According to vdW-DF3-opt2, gallium monoarsenide has a longitudinal sound speed of 4.80 km s⁻¹, a transverse sound velocity of 2.83 km s⁻¹ and a Debye temperature of 324 K. As measured, it has a longitudinal speed of sound of 5.09 km/s (298 K), a transverse speed of sound of 3.35 km/s (300 K) and a Debye temperature of 345 K (zincblende, 0 K, from elastic constants). According to revPBE+D3, cubic MnPd2Sn [Fm-3m] has a unit cell dimension a of 6.313 Å. In experiments on MnPd2Sn (Fm-3m), a = 6.38 Å (L21, 298 K). According to r2SCANh, inverse spinel ferrosoferric oxide has a net magnetic moment μ of 0.57 μ_B/atom. Measurements on it find a saturation moment per atom of 0.586 μB (inverse spinel, low temperature). At the AM05 level, tetragonal caesium superoxide [I4/mmm] shows a volume of 23.6 Å³/atom. When it is measured, the volume is 24.55 Å³/atom (diffraction). According to revPBE+D3, rutile GeO2 [P42/mnm] has a bulk modulus K of 217 GPa. Measurements on it find a bulk modulus of 257.6 GPa (rutile, ultrasonics). According to BLYP, ceria (cerium(IV) oxide) has a low-frequency dielectric constant of 32.9. Experimentally, CeO2 (Fm-3m) has a static permittivity of 21.2 (293 K, at 0.5 to 1.5 MHz). According to PBE+D3, monoclinic potassium lead chloride [P21/c] (remark: it relaxed far from the starting structure) has a maximum phonon frequency at Γ with the non-analytical term correction of 224 cm⁻¹. According to HSEsol, fluorite-type strontium dichloride (remark: without LO-TO splitting) has a highest optical phonon frequency at Γ of 184 cm⁻¹. According to HSE06+D3, rhombohedral P2S6Sn [R3] has an enthalpy of formation of -0.36 eV atom⁻¹. According to PBE0, WB4 [P63/mmc] has an enthalpy of formation of -0.24 eV atom⁻¹. According to DFT-PBE, portlandite (hydrated lime) (remark: the highest polar mode's) has a νTO(Γ) of 3703 cm⁻¹. According to B3LYP, monoclinic B3Ca5FO9 [Cm] has a volume of 12.9 Å³/atom. As measured, it has a volume of 12.59 Å³/atom (diffraction). According to r2SCAN+U, with HSE06's ε∞, cubic nickel monoxide has a low-frequency dielectric constant of 11.8. In the lab, it shows a static permittivity of 11.9 (bulk). According to HSE06+D3, tetragonal holmium(III) phosphate [I41/amd] has an enthalpy of formation of -3.27 eV atom⁻¹. In the lab, HoPO4 (I41/amd) shows a formation enthalpy of -1972 kJ/mol (powder, 298.15 K, oxide-melt solution calorimetry). At the vdW-DF2 level, NdPt2 [Fd-3m] shows an enthalpy of formation of -1.07 eV atom⁻¹. Experiment gives NdPt2 (Fd-3m) a formation enthalpy of -293.8 kJ/mol (powder, direct synthesis calorimetry). At the HSE06+D3 level, stibiocolumbite (NbO4Sb) shows a calculated direct band gap of 3.76 eV. When it is measured, the band gap is 3.1 eV (powder).